When Zr3WN4 [Pmm2] is calculated with vdW-DF-C09, the volume is 11.3 Å³/atom.

When NbRhCu4 [F-43m] (at 3 GPa) is calculated with r2SCAN+rVV10, the volume is 12.4 Å³/atom.

When AgScS2 [P-4m2] is calculated with MACE-MPA-0+D3(BJ) (machine-learned potential), the volume is 23.5 Å³/atom.

We ran GGA-PBEsol on InGa3N4 [I-42m] and found that its volume is 12.3 Å³/atom.

When Sn2Ge3Se6 [C2] is calculated with GAM, the volume is 30.9 Å³/atom.

We ran DFT-LDA on YGaF6 [Fm-3m] and found that its volume is 16.1 Å³/atom.

We ran r2SCAN+rVV10+SOC on SnHg2ZnTe4 [P-4m2] and found that its volume is 35.0 Å³/atom.

We ran vdW-DF2 on Ta2CrMn3 [R-3m] and found that its volume is 14.1 Å³/atom.

When AgCuBr6 [P312] is calculated with GGA-PBEsol, the volume is 24.1 Å³/atom.

When Ga7AlS8 [P3m1] (+1% uniaxial strain along [11-20]) is calculated with PET-MAD-S 1.6+D3(BJ) (machine-learned potential), the volume is 21.5 Å³/atom.

We ran GFN1-xTB (tight binding) on Si7C [Pmm2] and found that its volume is 18.8 Å³/atom.

When RbCs2As [Fm-3m] is calculated with GGA-PBEsol, the volume is 39.9 Å³/atom.

When Mg2Cd3S5 [R-3m] is calculated with PET-OMat-S (machine-learned potential), the volume is 19.7 Å³/atom.

When ScTaAg [P4/nmm] is calculated with TM, the volume is 19.0 Å³/atom.

When NaFe2IO6 [R3] is calculated with SevenNet-0 (machine-learned potential), the volume is 12.4 Å³/atom.

When V2B3 [Cmcm] (biaxially strained by -2% in the (001) plane) is calculated with HSE, the volume is 7.8 Å³/atom. When unstrained V2B3 (Cmcm) is measured, the volume is 8.41 Å³/atom (diffraction).